Calculated properties

Q: What does HSE06+D3(BJ) give for ordered In0.75Ga0.25Se0.75S0.25 [R3m, No. 160] (P = 2 GPa) (remark: without LO-TO splitting)?
A: The ω_max(Γ) is 297 cm-1.

Task: estimate the HSE06 hybrid DFT result for HfAlC2 [P4/mmm, No. 123] (-2.4% strain applied along the [001] axis).
Answer: average DOS within approximately ±0.2 eV of the Fermi level 0.509 states/eV per atom, average Fermi velocity 4.878 10⁵ m/s, E_strained − E_unstrained 7.913 meV per atom and σ (uniaxial, tension positive) -9.141 GPa

Q: What does r2SCAN meta-GGA give for sodium metaborate [I-42d, No. 122]?
A: The E_form is -2.36 eV per atom.
When NaBO2 (R-3c) is measured, the formation enthalpy is -977 kJ/mol (298 K).

Task: estimate the DFT (PBEsol) result for copper(I) tetracyanoborate [P-43m, No. 215] (-2.4% biaxial (001) strain at constant perpendicular cell length).
Answer: E_strained − E_unstrained 8.697 meV per atom and mean in-plane stress σ_∥ (positive = tensile) -3.961 GPa

Task: estimate the HSEsol result for CuCNTe [R3m, No. 160].
Answer: computed E_g 2.39 eV

Q: What does TM give for ordered Mg0.75Zn0.25O [P4/mmm, No. 123] (-1.5% strain applied along the [100] axis)?
A: The volume per atom is 9.4 Å^3/atom.

Task: estimate the r2SCAN meta-GGA result for TaRu3Al2 [P4/mmm, No. 123] (remark: without LO-TO splitting).
Answer: ω_max(Γ) 393 cm-1

Task: estimate the DFT (PBEsol) result for CuAu2In [P4/mmm, No. 123] (remark: without LO-TO splitting).
Answer: ω_max(Γ) 162 cm-1

Q: What does r²SCAN+rVV10 give for PtTeBr2 [P21/m, No. 11] (fixed PtTeCl2 cell)?
A: The computed E_g is 1.17 eV.

Q: What does Hartree-Fock give for Ba2OBrI [C2/m, No. 12] (fixed Sr2OBrI cell)?
A: The computed E_g is 10.84 eV.

Q: What does HSE06 hybrid DFT give for AISe [R-3m, No. 166]?
A: The volume per atom is 22.7 Å^3/atom.
In experiments on AgInSe2 (I-42d), the volume is 27.00 Å³/atom (diffraction).

Task: estimate the AM05 result for Na2AuPO4 [I-42m] (on the lattice of Na2AgPO4).
Answer: computed lowest direct band-gap energy E_dir 1.416 eV

Task: estimate the r2SCAN meta-GGA result for YSc2InN4 [Pmmm, No. 47] (+2.25% biaxial (010) strain at constant perpendicular cell length).
Answer: E_strained − E_unstrained 16.54 meV per atom and mean in-plane stress σ_∥ (positive = tensile) 9.142 GPa

Q: What does MS2 give for ruthenium diboride [Pmmn, No. 59] (+1.5% shear deformation between [001] and [100])?
A: The computed E_g is 0.00 eV.
Experimentally, unstrained RuB2 (Pmmn) has a band gap of 0 eV (a metal, no gap).

Task: estimate the MACE-MPA-0 (machine-learned potential) result for B5Bi2As2Sb [R3m, No. 160] ((0001) plane strained biaxially by +1%).
Answer: softest optical mode frequency at q = 0 (negative if unstable) 42.12 cm-1

Task: estimate the rMGGAC result for ordered Cd0.6Hg0.4Te [R3m, No. 160].
Answer: m_e* 0.11 m₀